DFT results

r2SCAN+rVV10 gives the (100) surface of SrMg2Sn2 in P4/nmm (4.7 Å film) a surface energy σ of 0.7 J m⁻².
In the lab, undoped CuCrO2 (R-3m) shows a band gap of 3.2 eV. DD-RSH-CAM predicts that a neutral oxygen monovacancy (V(O)) in cuprous chromite in Cmcm (calculated in a cell of 32 atoms) has a theoretical maximum gap around the Fermi energy of 2.930 eV, a theoretical energy separation between the highest filled and lowest empty states of 2.930 eV, a total magnetization of the cell of 0.000 μB and a maximum atom-resolved spin moment of 2.718 μB.
PET-OMAD-S (machine-learned potential) gives Ba₂AgIn₂ in C2/m a mean atomic volume of 31 A^3/atom.
DFT-PBEsol gives a lutetium dopant on a calcium site (Lu(Ca)) in davemaoite (calcium metasilicate) in Pm3̄m (1 in every 8 substituted) a substitutional energy of 2.4 eV.
DFT-PBEsol gives SrLa₃Zn₂ in P4/mmm (remark: without LO-TO splitting) an ω_max(Γ) of 123 cm-1.
rMS-RPBEl predicts that the (11-20) surface of BaPd2Ge in R-3m (6.5 Å film) (remark: doubtful: it includes the strain energy of another functional's geometry) has a surface energy σ of 0.8 J m⁻².
DFT (r2SCAN) gives Hf₂Nb₂CN₃ in P4/mmm a cell parameter a of 4.477 Å and a c-axis lattice parameter of 4.516 Å.
SOGGA predicts that the (100) surface of Ga2AlNP2 in I-4m2 (7.3 Å film) (remark: doubtful: it includes the strain energy of another functional's geometry) has a surface energy σ of 0.9 J m⁻².
DFT (r2SCAN) gives a cobalt dopant on a nickel site (Co(Ni)) (site 1 of 3) in Cr₃Ni₅ in Cmmm (1 in every 20 substituted) (remark: doubtful: the cell isn't fully relaxed) a substitutional energy of 0.4 eV.
DFT-PBEsol gives Ga₃Al₄N₇ in R3̄m a polycrystalline shear modulus in the Voigt-Reuss-Hill approximation of 185.3 GPa, a Hill-averaged Young's modulus of 446.0 GPa, a c11 of 554.8 GPa and a c12 of 122.0 GPa.
DFT-PBEsol gives Ta₆SbAs₈P₃ in P1 (dopants close together) (remark: doubtful: the reference from which the result counts may be unsound) a pair interaction energy (negative = attractive) of -0.046 eV.
HSE03 gives the (1 0 0) surface of NbW₄ in C2/m (slab thickness = 19.4 Å) a theoretical E_g of 0.0 eV.
PBEsol+DMFT gives Ba₂SrMnSO₅ in I4mm a long-time d-shell moment in the paramagnet (maximum over sites) of 2.493 μB and a highest instantaneous on-site magnetic moment of the d electrons of 2.848 μB.
hybrid DFT (HSE06) gives HfGa7 in Fm-3m an electronic DOS in a window of about ±0.4 eV centered on the Fermi energy of 0.380 states/eV per atom.
hybrid DFT (HSE06) predicts that thulium trihydride in P6₃/mmc has a net spin moment of 0.5 μB per atom.
LAK gives the (1 0 0) surface of Ag₂SiS₃ in Cmc2₁ (slab thickness = 11.4 Å) (remark: doubtful: it includes the strain energy of another functional's geometry) a surface energy σ of 0.2 J m⁻².
DFT (r2SCAN) gives the (100) surface of MgZn2S2Se in Imm2 (9.7 Å film) a surface energy σ of 0.5 J m⁻².
hybrid DFT (HSE06) gives the (1 0 0) surface of Ni₄GeSi₃ in Pmn2₁ (slab thickness = 8.3 Å) (remark: doubtful: it includes the strain energy of another functional's geometry) a surface energy σ of 1.9 J m⁻².
Experimentally, TeVO4 (P21/c) has a volume of 13.41 Å³/atom (diffraction). hybrid DFT (HSE06) gives alpha-TeVO₄ in P2₁/c a mean atomic volume of 13 A^3/atom.
MACE-MPA-0 (machine-learned potential) predicts that a neutral oxygen monovacancy (V(O)) (site 1 of 2) in Ba₂CuBiO₆ in I4/mmm (pure-element reservoirs, 40-atom supercell) (remark: doubtful: it relaxed to a cell whose proportions differ from the given one's by over 8%) has a formation enthalpy of 0.3 eV.
DFT-PBEsol predicts that the (101̄0) surface of PtAu in P6₃/mmc (slab thickness = 9.7 Å) (remark: doubtful) has an electronic DOS in a window of about ±0.4 eV centered on the Fermi energy of 0.724 states/eV per atom.
DD-r2SCANH+SOC predicts that HgZn₇SeTe₇ in Pm has a theoretical maximum gap around the Fermi energy of 1.435 eV and a theoretical energy separation between the highest filled and lowest empty states of 1.435 eV.
PBEsol+DMFT gives a neutral lanthanum monovacancy (V(La)) (next to 3 Rh) in La₈Rh₃Co in R3̄m (calculated in a cell of 24 atoms) a long-time d-shell moment in the paramagnet (maximum over sites) of 0.029 μB and a highest instantaneous on-site magnetic moment of the d electrons of 1.404 μB.
hybrid DFT (HSE06) gives a sulfur dopant on an oxygen site (S(O)) (site 2 of 3) in Ru₂O₅ in C2/c (1 in every 20 substituted) an electronic DOS in a window of about ±0.4 eV centered on the Fermi energy of 0.385 states/eV per atom.
DFT (r2SCAN) predicts that an arsenic dopant on a tin site (As(Sn)) in Nb₆FeSn₂ in P31m (1 in every 6 substituted) has an electronic DOS in a window of about ±0.4 eV centered on the Fermi energy of 0.663 states/eV per atom.
DFT-PBEsol gives the (10-11) surface of HfMn6Sn6 in P6/mmm (12.2 Å film) an electronic DOS in a window of about ±0.2 eV centered on the Fermi energy of 0.557 states/eV per atom, a degree of spin polarisation around E_F of -1.12 % and a maximum atom-resolved spin moment of 2.905 μB.
r2SCAN+rVV10 gives the (0 1 0) surface of orthogersdorffite (nickel arsenic sulfide) (slab thickness = 5.6 Å) an electronic DOS in a window of about ±0.2 eV centered on the Fermi energy of 0.837 states/eV per atom.
DFT-PBEsol gives the (100) surface of MnNi3 in I4/mmm (3.5 Å film) an electronic DOS in a window of about ±0.2 eV centered on the Fermi energy of 1.551 states/eV per atom, a degree of spin polarisation around E_F of -58.23 % and a maximum atom-resolved spin moment of 3.753 μB.
DFT (r2SCAN) gives a neutral zinc monovacancy (V(Zn)) in PbHgZn₂Te₄ in Pmm2 (pure-element reservoirs, 32-atom supercell) a formation enthalpy of 1.5 eV.
HSEsol+SOC gives a mercury dopant on a zinc site (Hg(Zn)) (site 1 of 2) in Sr₂Zn₂As₃ in C2/m (1 in every 12 substituted) a theoretical maximum gap around the Fermi energy of 0.606 eV and a theoretical energy separation between the highest filled and lowest empty states of 0.606 eV.
DFT-PBEsol predicts that the (1 1 0) surface of NbPdSi in Pnma (slab thickness = 4.9 Å) has a surface energy σ of 2.4 J m⁻².
r2SCAN+rVV10 gives VP4 in C2/c (remark: doubtful: it includes the strain energy of another functional's geometry) an enthalpy of formation of -0.4 eV per atom.